Co<sub>2</sub>PdSiO<sub>4</sub> (Fmm2), (001) biaxial strain, ε<sub>∥</sub> = +3%, ε<sub>⊥</sub> = 0 / PBEsol / magnetic moment: 0.75 μB/atom
La<sub>2</sub>Cu<sub>2</sub>S<sub>5</sub> (P4<sub>2</sub>/m) / LDA (remark: doubtful: it includes the strain energy of another functional's geometry) / formation energy: -1.31 eV/atom
C18H12N4 (P-1), at 1 GPa / HSE06+D3 / calculated band gap: 2.21 eV
In<sub>5</sub>N<sub>2</sub>Sb<sub>3</sub> (Imm2) / PET-OMAD-S (machine-learned potential) / shear modulus (Hill average): 21.24 GPa / Young's modulus (Hill average): 57.12 GPa / Poisson's ratio (Hill average): 0.345 / longitudinal speed of sound in a polycrystal: 3.750 km/s / transverse speed of sound in a polycrystal: 1.825 km/s / elastic Debye temperature: 208.2 K
TiMo<sub>2</sub>TaS<sub>8</sub> (P-6m2) / HSE06 / density of states within about 0.4 eV of the Fermi level: 0.194 states/eV per atom
SSeTe4Zn6 (No. 156) / r2SCAN / density: 5.382 g/cm³ / mean distance to the nearest neighbour: 2.530 Å / lattice constant a: 4.187 Å / lattice constant c: 20.60 Å / mean distance from the Zn site to its 4 nearest neighbours: 2.570 Å
Pt<sub>2</sub>Ni<sub>3</sub>Pb<sub>4</sub> (P3m1), at p = 9 GPa / HSE06 / calculated band gap: 0.00 eV
LaYAl<sub>2</sub>O<sub>6</sub> (Imm2), -0.8% [100] uniaxial strain / r2SCAN (remark: doubtful) / hole mass (harmonic mean over directions): 1.039 m_e
C<sub>9</sub>H<sub>14</sub>F<sub>6</sub>N<sub>2</sub>O<sub>4</sub> (P2<sub>1</sub>) / SevenNet-0+D3(BJ) (machine-learned potential) / bulk modulus: 11 GPa
Hf<sub>2</sub>Ge (I4/mcm), -0.8% isotropic strain within the (110) plane / r2SCAN / lattice constant a: 6.587 Å / lattice constant c: 5.252 Å / density: 12.52 g/cm³ / mean distance to the nearest neighbour: 2.752 Å / shortest distance from Hf to its first shell of neighbours: 2.807 Å / longest distance from Hf to its first shell of neighbours: 3.546 Å [experimental value: unstrained Hf2Ge (I4/mcm): a = 6.595 Å (polycrystal, powder X-ray diffraction)]
Ce<sub>2</sub>Pd<sub>4</sub>CuGa<sub>3</sub> (P-4m2) / mBEEF / density of states within about 0.2 eV of the Fermi level: 0.683 states/eV per atom / spin polarisation near the Fermi level: 32.21 % / largest spin moment on one atom: 0.951 μB
LuMgF<sub>5</sub> (C2/c) / HSE06 / calculated band gap: 9.36 eV
alpha-Ga4GeO8 (C2/m), +1.5% uniaxial strain along [010] / r2SCAN / energy relative to the unstrained cell: 2.179 meV/atom / uniaxial stress, positive in tension: 4.395 GPa
ZnGaSbS (R3m) / CAM-B3LYP / calculated band gap: 3.22 eV
Ba<sub>2</sub>CoNiSb<sub>2</sub> (P-6m2) / MACE-MPA-0 (machine-learned potential) (remark: without LO-TO splitting) / highest zone-center phonon: 166 cm-1
Rb<sub>3</sub>Ag<sub>3</sub>As<sub>2</sub> (R-3m), cell parameters taken from K<sub>3</sub>Ag<sub>3</sub>As<sub>2</sub> / PBE0@PBE / calculated smallest direct gap: 2.492 eV
BaRh2O6 (P-31m) / PBEsol / volume: 14.6 Å³/atom
Ge<sub>8</sub>SiC<sub>7</sub> (P3m1), at p = 2 GPa / rev-vdW-DF2 / calculated band gap: 0.00 eV
Cu2CdGeSe2Te2 (C2), -2.4% biaxial strain in the (010) plane / HSE06 / calculated smallest direct gap: 0.809 eV / energy relative to the unstrained cell: 6.644 meV/atom / mean in-plane stress, positive in tension: -1.604 GPa
HfTa<sub>3</sub> (Fm-3m) / LDA / density of states within about 0.2 eV of the Fermi level: 1.508 states/eV per atom / mean Fermi velocity: 4.932 10⁵ m/s
SrHfP<sub>2</sub>O<sub>8</sub> (P-3m1) / r2SCAN / electron effective mass: 0.70 m_e
Pd<sub>3</sub>Ir (P6<sub>3</sub>/mmc) / PET-OMat-S (machine-learned potential) / lowest optical phonon at the zone centre (negative if imaginary): 78.60 cm⁻¹
3R-TaSe2 (R3m), at 8 GPa / LDA / volume: 18.6 Å³/atom [experimental value: TaSe2 (P63/mmc) at ambient pressure: volume 21.75 Å³/atom (diffraction)]
NiSiP<sub>2</sub> (P-4m2) / HSE06 / calculated band gap: 0.00 eV
AlBN<sub>2</sub> (Pmm2), at p = 6 GPa / r²SCAN+rVV10 / lattice constant a: 2.731 Å / lattice constant b: 5.657 Å / lattice constant c: 4.981 Å / density: 2.840 g/cm³ / mean distance to the nearest neighbour: 1.527 Å / shortest distance from Al to its first shell of neighbours: 1.717 Å
IrRhNiAg (Cmm2) / PBEsol / formation energy: 0.31 eV/atom
CaSr<sub>3</sub>Pd (I4mm) / PET-MAD-S 1.6 (machine-learned potential) / bulk modulus: 16 GPa
IrSnTe<sub>4</sub> (P2/m) / rVV10 / formation energy: -0.19 eV/atom
RhPtNiGa (F-43m), (110) biaxial strain, ε<sub>∥</sub> = +2.25%, ε<sub>⊥</sub> = 0 / r2SCAN / mean in-plane stress, positive in tension: 8.626 GPa
Ca<sub>2</sub>AsI (P3m1), +1.12% shear deformation between [0001] and [1-100] / r²SCAN+SOC (remark: doubtful) / electron effective mass: 0.76 m_e
VSe (vanadium monoselenide) (P6<sub>3</sub>/mmc), +2.4% [1-100] uniaxial strain / LDA (VWN) (remark: not the ground state) / magnetic moment: 1.21 μB/atom
Y<sub>4</sub>IrNi<sub>3</sub> (I4/mmm) / PBEsol / elastic constant C33: 159.2 GPa / elastic constant C44: 39.84 GPa / Poisson's ratio (Hill average): 0.331 / longitudinal speed of sound in a polycrystal: 4.446 km/s / transverse speed of sound in a polycrystal: 2.235 km/s / elastic Debye temperature: 280.7 K